Simulation summary

Compound; Space group; Method; Volume per atom [Å³/atom]; experiment
Os2HfB2; Fddd, orthorhombic; r²SCAN; 13.6; -
spinel Ti2MnO4; -; GGA-PBE; 11.3; -
MoSi2N4; P63/mmc, hexagonal; GGA-PBE; 11.4; -
CuNaSe; P4/nmm, tetragonal; r²SCAN; 18.7; volume = 19.11 Å³/atom (diffraction)
BeCu2O3; Cmc21, orthorhombic; r²SCAN; 9.5; -
VBaCsS4; P21/m, monoclinic; GGA-PBE; 32.6; -
MnTeO4; I-4, tetragonal; r2SCAN+U; 23.1; -
IrNa2O4; Pbam, orthorhombic; r2SCAN+rVV10; 11.8; -
Ti2AcKO6; R3m, rhombohedral; r2SCAN+rVV10; 12.1; -
CuAlS2; Pnma; GGA-PBE; 21.9; CuAlS2 (I-42d): volume = 18.38 Å³/atom (diffraction)
LiRb3Sb4O12; P3, trigonal; r²SCAN; 16.6; -
RhNiCr; Imma, orthorhombic; r²SCAN; 12.5; -
Fe8P; R-3, rhombohedral; GGA-PBE; 11.3; -
AlEuLaO4; I4mm, tetragonal; r²SCAN; 12.5; -
Be2TaScB2; P63/mmc, hexagonal; r²SCAN; 10.7; -
BiY2S3Cl3; Pmmn, orthorhombic; r2SCAN+D4; 27.3; -
RhCo; P4/mmm, tetragonal; r²SCAN; 12.7; -
ReTiLaNaO6; P21, monoclinic; HSE06; 11.9; -
EuPdSi; I41md; r²SCAN; 21.7; -
Cr2KRbSe2; P4mm, tetragonal; r²SCAN; 26.0; -
EuFe2Ge2; I4/mmm; r²SCAN; 17.7; -
GaGd3O6; Cmc21, orthorhombic; r²SCAN; 13.9; volume = 13.90 Å³/atom (293 K, diffraction)
ThNa2F6; P-62m, hexagonal; r²SCAN; 13.0; -
IrCu3Ac4O12; P-1, triclinic; r²SCAN; 12.7; -